Task: estimate the PBE result for orthorhombic ordered Ta0.5Nb0.5Bi [#44].
Answer: E_f 0.44 eV per atom

Task: estimate the PBE result for an ultrathin sheet of ordered Al0.5In0.25Ga0.25Te0.25Se0.75 (remark: doubtful).
Answer: VBM depth below vacuum 5.83 eV

Q: What does PBE give for B2 ScAg [Pm-3m]?
A: The DOS within ~0.2 eV of EF is 0.871 states/eV per atom, the avg. Fermi velocity vF is 4.290 10⁵ m/s, the free-carrier plasma energy averaged over all directions is 4.799 eV and the orientationally averaged ρλ figure of merit is 10.64 10⁻¹⁶ Ω m².

Task: estimate the PBE result for α-Li3N.
Answer: B0 54 GPa

Q: What does PBEsol give for trigonal MnHgSeTe [#156] (remark: not the ground state)?
A: The DOS within ~0.2 eV of EF is 0.199 states/eV per atom, the avg. Fermi velocity vF is 2.479 10⁵ m/s and the highest spin moment of any atom is 4.203 μB.

Task: estimate the MS2 result for monoclinic ordered ZnSi0.5Ge0.5P2 [#7].
Answer: average electron effective mass 0.44 m₀

Q: What does PBE give for cubic LuNi4Sn [#216] (+1% biaxial strain in the (001) plane)?
A: The volume is 14.4 Å³/atom.
Experimentally, unstrained LuNi4Sn (F-43m) has a volume of 14.18 Å³/atom (diffraction).

Task: estimate the LDA result for rock-salt KBr (at 1 GPa).
Answer: volume 30.8 Å³/atom
Experiment gives KBr (Fm-3m) at ambient pressure a volume of 35.94 Å³/atom (diffraction).